Simulation summary

We ran HSE06 hybrid DFT on Al2Cu2Se3S in Pm, monoclinic (remark: doubtful: it includes the strain energy of another functional's geometry) and found that its CuAlSe2–CuAlS2 mixing energy (P42/m endmembers as reference) is 0.809 meV atom⁻¹.

We ran MACE-MPA-0 (machine-learned potential) on ZrSc2Mg in P4/mmm, tetragonal (remark: without LO-TO splitting) and found that its highest phonon wavenumber at q = 0 (without LO–TO splitting) is 202 cm⁻¹.

We ran DFT (PBEsol) on InCoMn2 in P4mm, tetragonal (remark: doubtful) and found that its bulk modulus B_0 is 137 GPa.

We ran rVV10 on CdCaAsCl in R-3m, rhombohedral and found that its cell volume per atom is 25.2 Å3/atom.

We ran rVV10 on NiS2 in P-3m1, trigonal and found that its lowest optical phonon frequency at Γ (imaginary shown as negative) is 215.9 cm⁻¹.

When Ga2Al3P2Sb3 in R3m is calculated with DFT (PBEsol), the cell volume per atom is 25.2 Å3/atom.

We ran SCAN on Hf2CN4 in P-3m1, trigonal and found that its reciprocal of the direction-averaged inverse hole effective mass is 1.298 m_e.

When GaLiSe2 (Pna21) is measured, the volume is 22.98 Å³/atom (diffraction). When GaLiSe2 in P-4m2, tetragonal is calculated with HISS, the cell volume per atom is 22.7 Å3/atom.

When GaNi2Hf in Fm-3m, cubic is calculated with WC, the electronic density of states near the Fermi level (within about 0.2 eV) is 0.703 states/eV per atom and the average band velocity magnitude at E_F is 3.619 10⁵ m/s.

We ran LAK on HfNb2Mo in P4/mmm (+4.5% shear strain between [001] and [100]) and found that its theoretical energy band gap is 0.00 eV.

When Al3Mo4Ti in I4/mmm, tetragonal (in the TiCu4Al3 lattice) is calculated with r²SCAN-L, the electronic density of states near the Fermi level (within about 0.2 eV) is 1.024 states/eV per atom.

We ran HSE06 hybrid DFT on TiMo2TaSi4 in Pmm2 (+3% uniaxial strain along [010]) and found that its electronic density of states near the Fermi level (within about 0.2 eV) is 0.310 states/eV per atom, its strain energy is 11.21 meV atom⁻¹ and its uniaxial normal stress (compression negative) is 8.479 GPa.